| Formula | Symmetry | Case | Theory | Remark | Result | lab value |
|---|---|---|---|---|---|---|
| MnAl | Pm$\bar{3}$m | - | DFT (PBE) | not the ground state | maximum local spin moment 2.294 Bohr magnetons | MnAl (τ, P4/mmm): ordered moment = 1.94 μB (for Mn) |
| Fe$_2$TaNbO$_8$ | Imm2 | - | HSE06 hybrid DFT | not the ground state | maximum local spin moment 4.251 Bohr magnetons | - |
| Eu2AgGa10Si2 | P4/nbm | - | PBE+U | - | maximum local spin moment 6.730 Bohr magnetons | - |
| TiGaCl6 | R3 | - | PBE0 | - | maximum local spin moment 0.807 Bohr magnetons | - |
| NiCO$_3$ | R$\bar{3}$c | - | RPBE+U | not the ground state | maximum local spin moment 1.851 Bohr magnetons | ordered moment = 1.9 μB (for Ni, at 4.5 K, by neutron diffraction, on a powder) |
| CdMnSSe | P3m1 | spins alternating (0001) planes | HSE06 hybrid DFT | - | maximum local spin moment 4.325 Bohr magnetons | - |
| ZnCdCu2F8 | Cmme | - | r2SCAN meta-GGA | - | maximum local spin moment 0.769 Bohr magnetons | - |
| Pb$_2$FeNbO$_6$ | Fm$\bar{3}$m | spins alternating (111) planes | HSE06 hybrid DFT | - | maximum local spin moment 4.221 Bohr magnetons | PbFe0.5Nb0.5O3 (alloy, rhombohedral perovskite, R3): ordered moment = 2.55 μB (polycrystal, for Fe, 4.2 K, neutron diffraction) |
| DyNbO$_4$ | I4$_1$/amd | - | HSE06 hybrid DFT | - | maximum local spin moment 4.911 Bohr magnetons | - |
| K$_3$MnNiO$_4$ | Cmcm | - | PBE+U | - | maximum local spin moment 3.790 Bohr magnetons | - |
| K2NiF4 | I4/mmm | +4.5% shear strain between [100] and [001] | DFT (PBE) | - | maximum local spin moment 1.593 Bohr magnetons; elastic strain energy 1.725 meV per atom; shear stress component 0.781 GPa | unstrained K2NiF4 (K2NiF4 type, I4/mmm): ordered moment = 2 μB (for Ni) |
| Sr$_3$Eu$_2$Ga$_9$ | R$\bar{3}$m | - | PBE+U | - | maximum local spin moment 6.750 Bohr magnetons | - |
| Gd$_2$Fe$_{15}$Co$_2$ | R$\bar{3}$m | - | PBE+U | - | maximum local spin moment 7.080 Bohr magnetons | - |
| EuRh$_2$As$_2$ | I4/mmm | on the lattice of EuFe2As2 | PW91 | - | maximum local spin moment 6.603 Bohr magnetons | - |
| trirutile Cr$_2$TeO$_6$ | - | +1.5% biaxial strain in the (001) plane | DFT (PBE) | not the ground state | maximum local spin moment 2.766 Bohr magnetons; average of the two in-plane principal stresses (tension taken as positive) 4.928 GPa | unstrained Cr2TeO6 (tetragonal, P42/mnm): ordered moment = 2.5 μB (for Cr, neutron diffraction) |
| BaFeSiO$_4$ | Pnma | - | r2SCAN meta-GGA | - | maximum local spin moment 3.640 Bohr magnetons | - |
| MnO$_2$ | I4/m | spins alternating (001) planes | r2SCAN meta-GGA | - | maximum local spin moment 2.759 Bohr magnetons; E − E$_{FM}$ (FM-initialized reference) -38.09 meV per Mn atom | MnO2 (P42/mnm): ordered moment = 2.34 μB (for Mn) |
| Pb$_2$TiTaO$_6$ | P4/mmm | - | DFT-LDA | doubtful | maximum local spin moment 0.000 Bohr magnetons | - |
| MnOF | Pnma | -1.5% biaxial strain in the (100) plane | LDA+U | - | maximum local spin moment 3.812 Bohr magnetons | - |
| Li$_5$Cr$_4$MnO$_{10}$ | R$\bar{3}$m | - | PBE+U | - | maximum local spin moment 4.030 Bohr magnetons | - |
| NaCrSe$_2$ | C2/m | at 2 GPa | DFT (PBEsol) | not the ground state | maximum local spin moment 2.715 Bohr magnetons | NaCrSe2 (R-3m) at ambient pressure: ordered moment = 2.36 μB (for Cr, powder neutron diffraction) |
| Ce$_2$YScO$_6$ | P3m1 | - | r2SCAN meta-GGA | - | maximum local spin moment 0.954 Bohr magnetons | - |
| Eu$_3$In$_2$O$_5$F$_2$ | I4/mmm | - | HSE03 | - | maximum local spin moment 6.926 Bohr magnetons | - |
| La$_2$NiAlO$_6$ | P4/mmm | - | DFT-LDA | doubtful | maximum local spin moment 0.177 Bohr magnetons | - |